{"formula": "KBiSTe", "sg": "R3m", "xc": "LDA", "lowest q = 0 optical phonon frequency ν_opt (minus sign if imaginary) [cm^-1]": 79.68}
{"formula": "UCoGa₅", "sg": "P4/mmm", "case": "+1% uniaxial strain along [001]", "xc": "r2SCAN", "lowest q = 0 optical phonon frequency ν_opt (minus sign if imaginary) [cm^-1]": 104.2}
{"formula": "Hg₃STe₂", "sg": "Imm2", "xc": "Stillinger-Weber (force field)", "lowest q = 0 optical phonon frequency ν_opt (minus sign if imaginary) [cm^-1]": 46.95}
{"formula": "TiTaCo₄Pt₂", "sg": "Pmm2", "xc": "PET-OMat-S (machine-learned potential)", "lowest q = 0 optical phonon frequency ν_opt (minus sign if imaginary) [cm^-1]": 101.4}
{"formula": "YFe₂C₂", "sg": "I4/mmm", "xc": "PET-OMat-S (machine-learned potential)", "lowest q = 0 optical phonon frequency ν_opt (minus sign if imaginary) [cm^-1]": 111.6}
{"formula": "SnGe₃", "sg": "P-4m2", "xc": "GFN1-xTB (tight binding)", "lowest q = 0 optical phonon frequency ν_opt (minus sign if imaginary) [cm^-1]": 48.38}
{"formula": "Cd₅Mg₃Se₆Te₂", "sg": "R3m", "xc": "PET-MAD-S 1.6 (machine-learned potential)", "lowest q = 0 optical phonon frequency ν_opt (minus sign if imaginary) [cm^-1]": 17.84}
{"formula": "rosiaite-type PbSb₂O₆", "xc": "PBEsol", "lowest q = 0 optical phonon frequency ν_opt (minus sign if imaginary) [cm^-1]": 76.00, "one-third of the trace of the high-frequency dielectric tensor": 4.515, "directionally averaged long-wavelength refractive index": 2.125, "measured": "refractive index = 1.92 (at 589 nm, along c, immersion in Cargille liquids)"}
{"formula": "Na₂IrBr₆", "sg": "Fm-3m", "xc": "PET-OMat-S (machine-learned potential)", "lowest q = 0 optical phonon frequency ν_opt (minus sign if imaginary) [cm^-1]": -67.03}
{"formula": "CS2", "sg": "P42/mnm", "xc": "HSE06+D3", "lowest q = 0 optical phonon frequency ν_opt (minus sign if imaginary) [cm^-1]": 37.18}
{"formula": "NaMgScI6", "sg": "P312", "xc": "PBEsol", "lowest q = 0 optical phonon frequency ν_opt (minus sign if imaginary) [cm^-1]": 32.33, "one-third of the trace of the high-frequency dielectric tensor": 4.599, "directionally averaged long-wavelength refractive index": 2.144, "birefringence (n_e − n_o)": -0.106}
{"formula": "C₂₂H₄F₈O₂", "sg": "P-1", "case": "at 6 GPa", "xc": "rVV10", "lowest q = 0 optical phonon frequency ν_opt (minus sign if imaginary) [cm^-1]": 61.61}
{"formula": "Ti₂Ag₂CoCuAl₂", "sg": "P-4m2", "xc": "r2SCAN", "remark": "doubtful", "lowest q = 0 optical phonon frequency ν_opt (minus sign if imaginary) [cm^-1]": 53.89}
{"formula": "NiNb2O6", "sg": "Cmmm", "xc": "SevenNet-0 (machine-learned potential)", "remark": "not the ground state", "lowest q = 0 optical phonon frequency ν_opt (minus sign if imaginary) [cm^-1]": -110.6}
{"formula": "Ti₃Ta₂AlC₂", "sg": "P3m1", "xc": "PBEsol", "lowest q = 0 optical phonon frequency ν_opt (minus sign if imaginary) [cm^-1]": 52.21}
{"formula": "Zr2TiMo9", "sg": "Immm", "xc": "PBEsol", "lowest q = 0 optical phonon frequency ν_opt (minus sign if imaginary) [cm^-1]": 150.6}